Computed values

r2SCAN+D3(BJ) gives GeBr4 (I-42m) a calculated Eg^dir of 3.436 eV.
evGW@r2SCAN gives Y₂SSe₂ (C2/m, monoclinic) a calculated Eg^dir of 3.472 eV.
B3PW91 predicts that C₁₀H₁₀AuN₂Te₈ (P1̄, triclinic) (remark: doubtful) has a calculated Eg^dir of 0.531 eV.
HSE06+D3 predicts that SiSe2 (Ibam) (-1.5% uniaxial strain along [100]) has a calculated Eg^dir of 3.257 eV and a hole effective mass (harmonic mean over directions) of 1.429 m_0.
HSEsol predicts that Ca2CdZnO2S2 (P3m1) has a calculated Eg^dir of 3.000 eV.
HSE06 hybrid DFT gives AlInB₈P₆Sb₄ (Pm, monoclinic) (+2% uniaxial strain along [010]) a calculated Eg^dir of 0.913 eV, an elastic strain energy of 4.165 meV per atom and a σ_uniaxial (tensile > 0) of 4.126 GPa.
HSE06 hybrid DFT predicts that InAl₅P₂As₄ (P3m1, trigonal) (-1.5% biaxial strain in the (0001) plane, other dimensions held) has a calculated Eg^dir of 2.121 eV, a median energy of optical transitions of 5.504 eV, an elastic strain energy of 6.784 meV per atom and a mean biaxial stress (tension positive) of -3.153 GPa.
HSE06+D3(BJ) gives C₁₂H₄N₄S₃ (Pna2₁, orthorhombic) (at 1.5 GPa) a calculated Eg^dir of 1.871 eV.
HSE06 hybrid DFT gives Al₂SnSe (I4̄2d, tetragonal) a calculated Eg^dir of 1.624 eV.
MN15-L gives Cd₃MgS₂Te₂ (Pmm2, orthorhombic) (+1.6% biaxial strain in the (100) plane) a calculated Eg^dir of 1.234 eV.
HSE06@PBE predicts that Li₂SiO₃ (Cmc2₁, orthorhombic) (+1.2% uniaxial strain along [010]) has a calculated Eg^dir of 7.370 eV.
HSE06 hybrid DFT predicts that Cd₅Se₄Te (R3m, rhombohedral) (+1% biaxial strain in the (11-20) plane, other dimensions held) has a calculated Eg^dir of 0.818 eV, an elastic strain energy of 1.624 meV per atom and a mean biaxial stress (tension positive) of 1.075 GPa. Experimentally, CdSe0.8Te0.2 (alloy, P63mc) has a band gap of 1.56 eV (film, optical absorption).
GW (G₀W₀@PBEsol) predicts that Sn₃Si₂GeN₈ (Cm, monoclinic) (at 10 GPa) has a calculated Eg^dir of 2.488 eV.
GW (G₀W₀@HSE06) gives wolframite-type ScTaO₄ (-2.4% uniaxial strain along [010]) a calculated Eg^dir of 6.473 eV.
WC gives MgCdSe2 (P-6m2) (remark: doubtful: the gap is so narrow that the bands may be crossed or inverted) a calculated Eg^dir of 0.534 eV.
r2SCAN+rVV10 gives CsInBiH (P3m1) a calculated Eg^dir of 0.254 eV.
HSE06+D3 gives C₄H₇BrClNS₂ (Cc, monoclinic) (at 0.5 GPa) a calculated Eg^dir of 3.594 eV.
PBE0-1/3 gives hexagonal CdSe (+4.5% shear strain between [11-20] and [0001]) a calculated Eg^dir of 2.645 eV. In the lab, unstrained CdSe (α, P63mc) shows a band gap of 1.74 eV (298 K).
HSE06+D3(BJ) predicts that GeCl₂F₃I (Cmce, orthorhombic) (at 0.5 GPa) has a calculated Eg^dir of 3.446 eV and a hole effective mass (harmonic mean over directions) of 1.292 m_0.
HSE06 hybrid DFT gives Rb2TeCl4Br2 (I4/mmm) (-1.6% uniaxial strain along [110]) a calculated Eg^dir of 3.326 eV and a hole effective mass (harmonic mean over directions) of 1.426 m_0.
HSE06 hybrid DFT predicts that AgCuAl₂S₄ (I4̄2m, tetragonal) (at 15 GPa) has a calculated Eg^dir of 3.243 eV and a hole effective mass (harmonic mean over directions) of 0.582 m_0.
HSE06+D3 gives C18H22N2O4 (P-1) a calculated Eg^dir of 5.448 eV.
EV93 predicts that Rb₂Na₃Br₅ (C2/m, monoclinic) (-1% uniaxial strain along [001]) has a calculated Eg^dir of 4.775 eV.
r2SCAN+D3(BJ) predicts that Ge₅S₄Se₆ (C2/m, monoclinic) has a calculated Eg^dir of 0.240 eV.
WC gives AgSnTlS₃ (Cmcm, orthorhombic) (+0.8% biaxial strain in the (001) plane) a calculated Eg^dir of 0.440 eV.
r2SCANh gives Ge₂SnS₂Te (P3̄m1, trigonal) a calculated Eg^dir of 0.341 eV.
sX-LDA gives SrHOCl (P6₃mc, hexagonal) a calculated Eg^dir of 6.002 eV.
HSE06 hybrid DFT predicts that Cu₂AlBSe₄ (Ama2, orthorhombic) has a calculated Eg^dir of 1.042 eV.
HSE06 hybrid DFT predicts that LuZrSbO6 (P312) has a calculated Eg^dir of 4.806 eV.
HSE06 hybrid DFT gives ScInN₂ (P3m1, trigonal) (-3.6% uniaxial strain along [0001]) a calculated Eg^dir of 1.747 eV.
r2SCAN meta-GGA predicts that MgPb₃S₄ (R3̄m, rhombohedral) has a calculated Eg^dir of 1.039 eV.
HSE06 hybrid DFT predicts that In₅P₃Sb₂ (Imm2, orthorhombic) (+1.5% biaxial strain in the (001) plane) has a calculated Eg^dir of 0.287 eV.